Computed values

Calculations on Be3Ni (P21/m, #11) with r2SCAN yield a calculated energy band gap of 0.00 eV.
Calculations on V2Os7C (P63/mmc) with HSE06 yield a calculated energy band gap of 0.00 eV.
Calculations on TiMn3B4 (Pm) with r2SCAN yield a calculated energy band gap of 0.00 eV.
Calculations on F5KNi (P212121, #19) with HSE06 yield a calculated energy band gap of 3.51 eV.
With DD-RSH-CAM with spin-orbit coupling, we obtain for YAlF6 (R-3) a calculated energy band gap of 14.58 eV.
With HSE06, we obtain for ordered Hf0.5Ti0.5Nb2O4N2 (P21, #4) a calculated energy band gap of 3.00 eV.
Calculations on Ge2SeZn (Pmn21, #31) with G0W0 with spin-orbit coupling yield a calculated energy band gap of 1.21 eV.
In the lab, (In0.25Ga0.75)2O3 (alloy) shows a band gap of 4.55 eV (film). With r2SCAN, we obtain for InGa3O6 (R-3) a calculated energy band gap of 2.76 eV.
With r2SCANh, we obtain for Li2Se2Sn2Te (R-3m, #166) a calculated energy band gap of 1.27 eV.
With HSE06, we obtain for RhTa9O24 (P1) a calculated energy band gap of 3.41 eV.
With r2SCAN+rVV10, we obtain for CsP2ScSe6 (P212121, #19) a calculated energy band gap of 1.90 eV.
Calculations on I2Pt (Pmna, #53) with HSE06 yield a calculated energy band gap of 0.51 eV.
When O2Si (phase not stated) is measured, the band gap is 9.0 eV (indirect). With HSE06, we obtain for FER-type zeolite O2Si (Immm, #71) a calculated energy band gap of 7.48 eV.
With r2SCAN+rVV10, we obtain for HfZrCl8 (C2) a calculated energy band gap of 3.51 eV.
With HSE06, we obtain for CrTi3(PO4)6 (R3) a calculated energy band gap of 1.56 eV.
With HSE06, we obtain for ordered Ge1.5Si0.5Te3 (R3, #146) a calculated energy band gap of 1.47 eV.
Experiment gives Ga2MnS4 (I-4) a band gap of 3.47 eV (single crystal, in the basal plane, spectroscopic ellipsometry). With HSE06, we obtain for Ga2MnS4 (I-4, #82) a calculated energy band gap of 3.50 eV.
With r2SCAN+rVV10, we obtain for Lu3NbOs4 (Im-3m, #229) a calculated energy band gap of 0.00 eV.
Calculations on F3N (I-43d, #220) with HSE06 yield a calculated energy band gap of 9.17 eV.
Calculations on Nb4Ni4O24Sb3Ta (P1, #1) with r2SCAN+U yield a calculated energy band gap of 2.98 eV.
With HSE06, we obtain for BiGeC2NH8S4 (P21, #4) a calculated energy band gap of 2.86 eV.
Calculations on ordered In0.5Ga0.5S (P63mc, #186) with TASK yield a calculated energy band gap of 2.29 eV.
With HSE06, we obtain for PtSSi (Pbca, #61) a calculated energy band gap of 1.74 eV.
With r2SCAN+rVV10, we obtain for LaIr4Sn3Sb9 (R3) a calculated energy band gap of 0.42 eV.
Experiment gives NaRhO2 (R-3m) a band gap of 1.8 eV (298 K, UV-vis diffuse reflectance). Calculations on O3-NaRhO2 (R-3m) with r2SCAN yield a calculated energy band gap of 1.72 eV.
Calculations on Be3SiO5 (P21) with HSE06 yield a calculated energy band gap of 8.30 eV.
Calculations on Dy2MgO6Ti (R3m, #160) with HSE06 (remark: 4f levels left out) yield a calculated energy band gap of 1.06 eV.
With HSE06, we obtain for β-Mo2O8Zr a calculated energy band gap of 4.01 eV.
Calculations on YBe2(BO3)2(OH) (C2) with HSE06 with spin-orbit coupling yield a calculated energy band gap of 7.33 eV.
Experimentally, Lu2O2S (P-3m1) has a band gap of 4.48 eV (powder, diffuse reflectance). Calculations on Lu2O2S (P-3m1) with r2SCAN+rVV10 yield a calculated energy band gap of 3.44 eV.
Calculations on AsMgNTh (R-3m, #166) with HSE06 yield a calculated energy band gap of 0.50 eV.
With r2SCAN, we obtain for Ba2Fe4OS5 (Pmc21, #26) a calculated energy band gap of 1.15 eV.